Calculated properties

Compound, Symmetry, System, Functional, Remark, Result, expt.
hexagonal ZnIn, "P6_3/mmc, no. 194", -, "r²SCAN+rVV10, from the Fermi surface", -, average plasma frequency 8.37 eV, -
orthorhombic ferric arsenate (FeAsO4), "Pbcn, no. 60", -, r²SCAN+U, -, volume per atom 9.9 Å3/atom, FeAsO4 (P21/c): volume = 12.36 Å³/atom (diffraction)
orthorhombic Ca2In2O5, "Cmcm, no. 63", "wavelength: 248, thickness: 2000, diameter: 80, bias: 5, gap: HSE06, bands: semilocal", "a photodiode's simulation (drift-diffusion, with HSE06's gap and AMSET on r²SCAN's bands)", -, photodiode 3 dB bandwidth 4.76 GHz; QE at 248 nm 100 %; efficiency-bandwidth product 4.76 GHz; photocurrent density at saturation 668.5 A/cm², -
orthorhombic W3MoAl4B4, "Amm2, no. 38", -, "Meep, on r²SCAN", a lower bound, extinction ratio of the wire grid at 365 nm 67.6 dB, -